Li$_3$SbO$_4$ (P2/c); HSE; calculated widest gap near the Fermi level: 4.932 eV; calculated gap between filled and empty levels: 4.932 eV
BaZn$_2$Al$_5$ (Immm); GGA-PBEsol; energy of formation: -0.16 eV per atom
LiFeTi$_2$O$_6$ (R3), neutral oxygen monovacancy (site 2 of 2), periodic cell with 40 atoms; GGA-PBEsol (remark: not the ground state); net spin moment of the cell: 18 μB; largest spin moment on one atom: 3.663 μB
Ti$_2$Ir$_2$In (P4/mbm), neutral indium-on-titanium antisite, periodic cell with 30 atoms; GGA-PBEsol; density of states within about 0.4 eV of the Fermi level: 0.619 states/eV per atom
AuCu(110) surface (Pm-3m), 8.6 Å thick film; r²SCAN+SOC (remark: doubtful); density of states within about 0.2 eV of the Fermi level: 0.275 states/eV per atom
Ga5P3As2 (Imm2), neutral P vacancy (site 2 of 2), 50-atom cell; GGA-PBEsol; calculated widest gap near the Fermi level: 0.244 eV; calculated gap between filled and empty levels: 0.000 eV [experimental value: undoped GaAs0.4P0.6 (alloy, F-43m): band gap 2.1 eV (300 K)]
Rh$_3$Zn$_2$Al(010) surface (Cmmm), 6.3 Å thick film; HSE; work function: 4.85 eV
Ca$_2$Pd$_2$Ag(100) surface (Immm), 6.7 Å thick film; r²SCAN; surface energy: 1.04 J/m²